Simulation summary

formula & space group & case & method & remark & result & measured \\
\hline
In2TeSe & - & sheet, -1% biaxial strain in its plane & PBE & doubtful & electron affinity χ 4.22 eV & - \\
IrTiSr$_2$O$_6$ & P4/mcc & - & MACE-MPA-0 (machine-learned potential) & - & volume per atom 12.5 Å^3/atom & - \\
NbHfN$_2$ & P4/mmm & - & PBEsol & - & crystal density 11.40 g/cm3; avg. NN distance r$_{NN}$ 2.215 Å; lattice parameter a 3.133 Å; length of lattice vector c 4.445 Å; ⟨d⟩ from the Hf site to its 6 NNs 2.218 Å & - \\
Sn$_2$SSe & - & freestanding sheet, uniaxially strained in-plane by +3.2%, normal to a shortest lattice vector, remaining dimensions unchanged & PBE & - & calculated bandgap 1.11 eV & - \\
InBSb$_2$ & R3m & - & optB88-vdW & - & volume per atom 27.5 Å^3/atom & - \\
SnAu$_2$La$_2$As & P-6m2 & -3% biaxial strain in (0001), no Poisson relaxation & PBE & doubtful & strain energy 31.65 meV per atom & - \\
RuWO$_4$ & Cmmm & under biaxial strain of -2.4% in the (001) plane & PET-MAD-S 1.6 (machine-learned potential) & - & strain energy 11.78 meV per atom; mean biaxial stress (tension positive) -6.199 GPa & - \\
platinum & Fm-3m & - & PBE & - & DOS within ~0.2 eV of E$_F$ 1.887 states/eV per atom; ⟨v$_F$⟩ 4.043 10⁵ m/s; isotropic shear modulus μ (Hill approximation) 54.85 GPa; modulus of elasticity (Hill average) 153.3 GPa; C11 308.4 GPa; C12 220.7 GPa & shear modulus 61 GPa (fcc), Young's modulus 173 GPa (293 K, 99.9% Pt), C11 346.7 GPa (cubic, single crystal), C12 251 GPa (cubic, single crystal, 298 K) \\
strontium aluminum tantalate & P4/mmm & +0.5% uniaxial strain parallel to [100] & HSE06@PBE & - & calculated bandgap 3.02 eV & - \\
Sn$_3$TiS$_8$ & R-3m & - & r²SCAN & doubtful & hole effective mass (harmonic mean over directions) 0.984 m0 & - \\
Mo$_3$TaC$_4$ & Pm-3m & - & AM05 & - & bulk elastic modulus 360 GPa & - \\
TaNbC2 & P-6 & -0.8% biaxial strain in the (0001) plane & PBEsol & - & strain component in the direction normal to (0001) 0.587 % & - \\
W$_2$Se$_3$Te & Imm2 & -3.6% biaxial strain in (010), no Poisson relaxation & PBE & - & calculated bandgap 0.34 eV & - \\
MoNiPb$_2$O$_6$ & Fm-3m & - & PBEsol & doubtful & hole effective mass (harmonic mean over directions) 0.704 m0 & - \\
ZnAuMn$_2$ & P4/mmm & uniaxial strain ∥ [001]: -2.25%, transverse dimensions constant & CHGNet 0.3.0 (machine-learned potential) & - & strain energy 4.272 meV per atom; σ (uniaxial, tension positive) -3.575 GPa & - \\
WNbO$_5$ & Amm2 & - & vdW-DF-cx & - & calculated bandgap 0.00 eV & - \\
PtNi3SiGe3 & Pm & -2% biaxial strain in the (001) plane & MACE-MPA-0 (machine-learned potential) & - & volume per atom 13.9 Å^3/atom & - \\
MgZn4O5 & Cm & - & PBE & - & calculated direct band gap 1.062 eV & Zn0.8Mg0.2O (alloy, Fm-3m): smallest direct gap 4.73 eV (film, abstract says band gap) \\
NiPd & P4/nmm & - & r²SCAN & - & DOS within ~0.2 eV of E$_F$ 0.868 states/eV per atom; ⟨v$_F$⟩ 3.738 10⁵ m/s; spin polarization near the Fermi level -60.39 %; maximum local spin moment 0.847 μB & - \\
Nb$_2$Ta$_2$HfC$_5$ & Imm2 & under biaxial strain of +3% in the (001) plane & PBE & - & volume per atom 12.0 Å^3/atom & - \\
B2 ScMg & Pm-3m & +0.8% uniaxial strain parallel to [110] & PET-MAD-S 1.6 (machine-learned potential) & - & strain energy 0.378 meV per atom; σ (uniaxial, tension positive) 0.647 GPa & - \\
AlBN$_2$ & Amm2 & - & vdW-DF-C09 & doubtful: it includes the strain energy of another functional's geometry & E$_f$ -1.21 eV atom⁻¹ & - \\
Hf$_7$CN$_6$ & R-3m & under biaxial strain of -2% in the (0001) plane & PET-OMat-S (machine-learned potential) & - & strain energy 13.37 meV per atom; mean biaxial stress (tension positive) -9.316 GPa & - \\
ZrTi$_2$Ba$_3$O$_9$ & Cmmm & under biaxial strain of -1.6% in the (001) plane & rigid-ion Morse (force field) & - & strain energy 6.888 meV per atom; mean biaxial stress (tension positive) -5.289 GPa & - \\
K3Sb & P63/mmc & +2% biaxial strain in the (0001) plane & SevenNet-l3i5 (machine-learned potential) & - & strain energy 3.488 meV per atom; mean biaxial stress (tension positive) 0.619 GPa & - \\
argutite (germanium oxide) & - & +1.6% uniaxial strain parallel to [100] & LDA & - & strain energy 1.271 meV per atom; σ (uniaxial, tension positive) 2.955 GPa & - \\
Al$_2$InSb$_3$ & Imm2 & - & r²SCAN & - & bulk elastic modulus 52 GPa & - \\
MgSiNi3 & Pm-3m & - & revTPSS & - & volume per atom 14.5 Å^3/atom & - \\
TaSbS$_5$ & Cmcm & - & PBE & - & E$_f$ -0.07 eV atom⁻¹ & - \\
Hf2Ti6CN3 & C2/m & -4.5% uniaxial strain along [100] & r²SCAN & - & distance from Ti to its farthest first-shell neighbor 2.160 Å; mean ε$_{trans}$ 1.466 % & - \\
LiNaSe$_2$ & P-3m1 & - & r²SCAN & - & electron effective mass m* 0.31 m0 & - \\
L12 GaPt$_3$ & - & - & r²SCAN & - & N(E$_F$) 0.680 states/eV per atom; ⟨v$_F$⟩ 3.500 10⁵ m/s & - \\